Calculated properties

Co3Si5Zn [P3m1], +3.6% biaxial strain in the (0001) plane / PBE / cell length a 3.924 angstrom / c 9.218 angstrom / calculated density 5.169 g/cm^3 / average nearest-neighbor distance 2.322 angstrom / shortest center-to-vertex distance in the Zn coordination polyhedron 2.411 angstrom / lattice strain Δd/d_0 of the (0001) planes -3.823 %
cubic perovskite CsF3Hg / PBEsol / cell length a 4.579 angstrom / calculated density 6.754 g/cm^3 / average nearest-neighbor distance 2.479 angstrom / shortest center-to-vertex distance in the Cs coordination polyhedron 3.238 angstrom / longest Cs bond length in the first coordination shell 3.238 angstrom [expt.: a = 4.57 Å (cubic perovskite)]
Rb3CrBr6 [I4/mmm], at 8 GPa / PBEsol / cell length a 7.377 angstrom / c 11.04 angstrom / calculated density 4.355 g/cm^3 / average nearest-neighbor distance 2.574 angstrom / shortest center-to-vertex distance in the Rb coordination polyhedron 3.009 angstrom / longest Rb bond length in the first coordination shell 3.087 angstrom
CdSiZn [P-6m2], at 4 GPa / PBE / cell length a 4.177 angstrom / c 10.83 angstrom / calculated density 6.266 g/cm^3 / average nearest-neighbor distance 2.589 angstrom / shortest center-to-vertex distance in the Si coordination polyhedron 2.411 angstrom / volumetric strain -6.413 %
Ag3Au3Sn2 [Pmm2], +1.6% uniaxial strain along [010] / PBEsol / cell length a 3.013 angstrom / b 9.548 angstrom / c 5.277 angstrom / calculated density 12.60 g/cm^3 / average nearest-neighbor distance 2.897 angstrom / shortest center-to-vertex distance in the Ag coordination polyhedron 2.847 angstrom
CoNiSi4 [R-3m], at 16 GPa / PBEsol / cell length a 3.679 angstrom / c 36.14 angstrom / calculated density 5.410 g/cm^3 / average nearest-neighbor distance 2.227 angstrom / ⟨d⟩ from the Ni site to its 8 NNs 2.268 angstrom
CoCuNb [Imma], +1.2% uniaxial strain along [001] / r2SCAN / cell length a 4.766 angstrom / b 4.761 angstrom / c 7.079 angstrom / calculated density 8.907 g/cm^3 / average nearest-neighbor distance 2.522 angstrom / shortest center-to-vertex distance in the Nb coordination polyhedron 2.804 angstrom
Co2Fe2NiPt [Amm2], +2% biaxial strain in the (001) plane / PBE / cell length a 2.945 angstrom / b 5.765 angstrom / c 17.36 angstrom / calculated density 10.90 g/cm^3 / average nearest-neighbor distance 2.463 angstrom / shortest center-to-vertex distance in the Pt coordination polyhedron 2.647 angstrom
Bi2SeTe2, ultrathin sheet / LDA / cell length a 4.218 angstrom / average nearest-neighbor distance 3.009 angstrom / thickness excluding van der Waals radii 7.157 angstrom / shortest center-to-vertex distance in the Se coordination polyhedron 3.044 angstrom / longest Se bond length in the first coordination shell 3.044 angstrom
CO8SiSn2 [C2] / PBE / cell length a 6.892 angstrom / b 6.801 angstrom / c 7.321 angstrom / calculated density 3.925 g/cm^3 / average nearest-neighbor distance 1.598 angstrom / β angle of the conventional unit cell 90.95 degrees
rutile VO2 [P42/mnm] / PBE / cell length a 4.588 angstrom / c 2.843 angstrom / calculated density 4.603 g/cm^3 / average nearest-neighbor distance 1.925 angstrom / shortest center-to-vertex distance in the V coordination polyhedron 1.925 angstrom / longest V bond length in the first coordination shell 1.946 angstrom [expt.: a = 4.54 Å (rutile, X-ray diffraction), density = 4.65 g/cm³ (C4 (rutile type))]
N4NbTi3 [I4/mmm], +0.5% biaxial strain in the (110) plane / PBE / cell length a 4.301 angstrom / c 8.631 angstrom / calculated density 6.086 g/cm^3 / average nearest-neighbor distance 2.138 angstrom / shortest center-to-vertex distance in the Ti coordination polyhedron 2.118 angstrom / longest Ti bond length in the first coordination shell 2.158 angstrom
Si6TaWZr [P2], -0.75% uniaxial strain along [010] / PBEsol / cell length a 4.769 angstrom / b 6.534 angstrom / c 4.792 angstrom / calculated density 7.968 g/cm^3 / average nearest-neighbor distance 2.545 angstrom / shortest center-to-vertex distance in the W coordination polyhedron 2.553 angstrom
InGaAl2PAs3 [Amm2] / PBEsol / cell length a 4.047 angstrom / b 8.110 angstrom / c 11.43 angstrom / calculated density 4.377 g/cm^3 / average nearest-neighbor distance 2.456 angstrom
Tb3CoPd2Al3 [Imm2] / PBE / cell length a 4.364 angstrom / b 21.25 angstrom / c 7.673 angstrom
cotunnite (Cl2Pb) [Pnma] / PBEsol / cell length a 7.531 angstrom / b 4.477 angstrom / c 9.053 angstrom / calculated density 6.052 g/cm^3 / average nearest-neighbor distance 2.844 angstrom [expt.: a = 7.605 Å (compiled crystal data, on the paper's own axes), density = 5.91 g/cm³ (cotunnite)]